First-principles data

BaCoPtAs2 (space group I-4m2)
functional: MACE-MPA-0 (machine-learned potential)
remark: not the ground state
enthalpy of formation: -0.6 eV/atom

Ga$_{2}$ScBN$_{4}$ (space group P$\bar{6}$m2)
functional: rev-vdW-DF2
theoretical electronic band gap: 0.0 eV

GaAl3As4 (space group P-3m1)
functional: GFN1-xTB (tight binding)
remark: doubtful: it relaxed to a cell whose proportions differ from the given one's by over 8%
mean atomic volume: 18 A^3/atom

Pb$_{4}$Sb$_{2}$S$_{5}$Te$_{2}$ (space group R$\bar{3}$m), under uniaxial strain of -2.4% in the [1$\bar{1}$00] direction, other dimensions fixed
functional: rev-vdW-DF2
strain energy: 4.713 meV/atom
uniaxial normal stress (compression negative): -2.255 GPa

TiSiO$_{4}$ (space group F$\bar{4}$3m), under 3 GPa pressure
functional: DFT (PBEsol)
theoretical electronic band gap: 4.2 eV

PbSrTa$_{2}$O$_{6}$ (space group P4/mmm), +1.5% isotropic strain within the (110) plane
functional: DFT (PBEsol)
DOS within ~0.2 eV of E$_{F}$: 0.363 states/eV per atom
strain energy: 4.564 meV/atom
mean in-plane stress σ$_{∥}$ (positive = tensile): 3.587 GPa

Sr$_{2}$TiGeO$_{6}$ (space group Fm$\bar{3}$m)
functional: DFT (PBE)
remark: doubtful
hole effective mass m$_{h}$* harmonically averaged over directions: 1.086 m_e

ordered Ge$_{0.75}$Si$_{0.25}$ (space group P$\bar{3}$m1)
functional: GFN1-xTB (tight binding)
mean atomic volume: 24 A^3/atom

VTiCN (space group P4/mmm), -1% uniaxial strain along [001]
functional: PW91
DOS within ~0.2 eV of E$_{F}$: 0.532 states/eV per atom
⟨v$_{F}$⟩: 4.909 10⁵ m/s

rhombohedral CsGeBr3 (space group R3m)
functional: r2SCAN+D3(BJ)
electron band mass: 0.14 m_e

LuScTa$_{2}$O$_{8}$ (space group Cm), uniaxial strain ε = -2% along [100]
functional: PET-MAD-S 1.6 (machine-learned potential)
strain energy: 3.447 meV/atom
uniaxial normal stress (compression negative): -3.894 GPa

MgSnN$_{2}$ (space group I$\bar{4}$2d)
functional: DFT (PBE)
remark: doubtful
total (electronic + ionic) dielectric constant: 11

Nb$_{4}$CN$_{3}$ (space group Pm$\bar{3}$m), with the lattice vectors of Hf$_{4}$CN$_{3}$
functional: PET-OMat-S (machine-learned potential)
speed of sound (longitudinal, polycrystalline): 6.927 km s⁻¹
polycrystalline transverse sound velocity: 3.704 km s⁻¹
elastic-constant Debye temperature T$_{D}$: 539.9 K

Ru$_{3}$Co$_{2}$NiCu$_{2}$ (space group C222)
functional: SCAN
DOS within ~0.2 eV of E$_{F}$: 0.867 states/eV per atom
spin polarisation in the vicinity of the Fermi level: -13.45 %
largest local spin magnetic moment μ$_{spin}$: 1.851 μ_B

ordered Hf$_{0.25}$Zr$_{0.75}$N (space group P$\bar{3}$m1), P$\bar{3}$m1 site ordering, fraction of unlike pairs = 25%
functional: DFT (r2SCAN)
mean atomic volume: 12 A^3/atom

PtCu (space group C2)
functional: PET-OMat-S (machine-learned potential)
enthalpy of formation: -0.1 eV/atom

Ba$_{2}$SrTi$_{3}$O$_{9}$ (space group Cmm2)
functional: PBE+U
remark: doubtful: this method may have relaxed the cell to another structure than the given one
mean atomic volume: 13 A^3/atom

ZnHg$_{5}$Te$_{6}$ (space group P31m)
functional: DFT (PBEsol)
mean atomic volume: 33 A^3/atom

ordered Co$_{2}$Hf$_{0.5}$Zr$_{0.5}$Si$_{2}$ (space group Cmmm), +1.8% shear, axes [010] and [100]
functional: DFT (PBE)
theoretical electronic band gap: 0.0 eV

Sn$_{2}$Si$_{6}$C$_{7}$Ge (space group P3m1), -3% isotropic strain within the (0001) plane
functional: PET-MAD-S 1.6 (machine-learned potential)
mean atomic volume: 13 A^3/atom

Ga3P2As (space group P3m1), -0.8% biaxial strain in the (0001) plane
functional: GLLB-SC
electron band mass: 0.19 m_e

TaW (space group R-3m)
functional: RPBE
remark: doubtful: it includes the strain energy of another functional's geometry
total energy with respect to the Cmmm structure: 434.7 meV/atom

Cd₃SSeTe (space group P3m1)
functional: PET-OMat-S+D3(BJ) (machine-learned potential)
K$_{0}$: 48 GPa

ordered Ge$_{0.25}$Si$_{0.75}$ (space group Cm), -2% isotropic strain within the (001) plane
functional: DFT (PBEsol)
strain energy: 11.24 meV/atom
mean in-plane stress σ$_{∥}$ (positive = tensile): -4.413 GPa

L12 TaRh$_{3}$
functional: DFT (r2SCAN)
mean atomic volume: 14 A^3/atom
expt.: volume = 14.38 Å³/atom (diffraction)

TiCoAl$_{2}$ (space group P4/mmm)
functional: DFT (PBE)
DOS within ~0.2 eV of E$_{F}$: 0.872 states/eV per atom
⟨v$_{F}$⟩: 3.042 10⁵ m/s

Pb4Sb2O (space group I4/mmm)
functional: DFT (PBEsol)
remark: doubtful
DOS within ~0.2 eV of E$_{F}$: 0.143 states/eV per atom

inverse spinel Co$_{2}$SnO$_{4}$ (space group Imma)
functional: PBE+U
enthalpy of formation: -1.7 eV/atom

LaBiAl$_{2}$O$_{6}$ (space group R32)
functional: SevenNet-l3i5 (machine-learned potential)
enthalpy of formation: -2.7 eV/atom

HfZr5N6 (space group P2/m)
functional: PET-OMat-S (machine-learned potential)
modulus of rigidity (Hill average): 129.9 GPa
VRH-averaged elastic modulus E: 329.8 GPa

AgBiO2 (space group C2/m)
functional: DFT (PBE)
remark: doubtful: it includes the strain energy of another functional's geometry
enthalpy of formation: -0.7 eV/atom

rock-salt ZrN (space group Fm$\bar{3}$m)
functional: DFT (r2SCAN)
C$_{44}$: 127.2 GPa
Poisson's ratio (Voigt–Reuss–Hill average): 0.249
speed of sound (longitudinal, polycrystalline): 8.116 km s⁻¹
polycrystalline transverse sound velocity: 4.692 km s⁻¹
elastic-constant Debye temperature T$_{D}$: 676.0 K
expt.: C44 = 138 GPa (295 K, neutron scattering), Poisson's ratio = 0.25, Debye temperature = 515 K (calorimetric, heat capacity)